Simulation summary

DFT-HSE06 gives RbK3Lu3HfO7N in Pmn2_1 a calculated electronic band gap of 4.2 eV.
DFT-HSE06 predicts that K2HfSi3O9 in P63/m has a calculated electronic band gap of 6.7 eV.
r2SCAN+rVV10 predicts that CdAs2O6 in P6_3/mcm has a ΔHf of -1.5 eV per atom.
DFT-r2SCAN gives K2Ir2PtGe3 in Cmcm an atomic volume of 23 A^3/atom.
DFT-PBEsol predicts that Li4Mn3Si2 in Pm (remark: the magnetic order is undecided) has a maximum on-site magnetic moment of 2.44 Bohr magnetons, a spontaneous magnetization of 0.00 T and a magnitude of the spin polarisation of the Fermi-level density of states of 0.00 %.
DFT-r2SCAN predicts that Li2O in P4/nmm has a net magnetization of 0.0 μ_B/atom.
In experiments on WMoSe4 (alloy, P63/mmc), the smallest direct gap is 1.56 eV (optical absorption at room temperature). DFT-HSE06 predicts that WMoSe4 in Pmma has a calculated lowest direct bandgap of 1.68 eV.
r2SCAN+rVV10 predicts that NaSH in P4/nmm has a calculated smallest direct bandgap minus fundamental bandgap of an isolated layer of 0.00 eV, an IP of the freestanding monolayer of 5.51 eV, a vacuum level offset ΔE_vac between the two sides of an isolated layer of 0.00 eV, a calculated band gap increase from bulk to freestanding monolayer of 0.62 eV and an areal magnetization of an isolated monolayer of 0 μB per nm².
r2SCAN, harmonic predicts that Y6O6(CN2)2Te in P-3m1 has a lowest Γ-point optical phonon frequency (r2SCAN, negative if imaginary) of 17 1/cm, a highest optical phonon frequency at the Gamma point calculated with r2SCAN without LO/TO splitting of 2217 1/cm, a softest cell-doubling zone-boundary phonon in r2SCAN (imaginary frequencies given as negative) of 9 1/cm, a frequency of the most unstable phonon mode from r2SCAN (negative, or 0 if all modes are stable) of 0 1/cm, a highest phonon frequency calculated with r2SCAN of 2217 1/cm and a ⟨ωph⟩ (r2SCAN) of 404 1/cm.
HSE06+D3 predicts that KMg2BiTe in Pnnm has a net magnetization of 0.0 μ_B/atom.
DFT-r2SCAN gives SrY11Zn2S10 in C2/m a bulk modulus B0 of 82 GPa.
DFT-r2SCAN predicts that YSiTe3 in R-3 has a ΔHf of -0.9 eV per atom.
DFT-r2SCAN predicts that In2AlP3 in I-4m2 has a bulk modulus B0 of 75 GPa.
r2SCAN+rVV10 predicts that In4Se5S in I-4m2 has a theoretical density of 5.48 g/cm^3, a decomposition energy (negative if stable) of 11 meV atom⁻¹ and a cohesion energy of 3.40 eV per atom.
r2SCAN+rVV10 predicts that W7Mo4Tc2Pb in P4/nmm has a ΔHf of 0.0 eV per atom.
r2SCAN+rVV10 predicts that CsSbO3 in R-3 has a shear modulus μ of 28 GPa and a modulus of elasticity in tension of 70 GPa.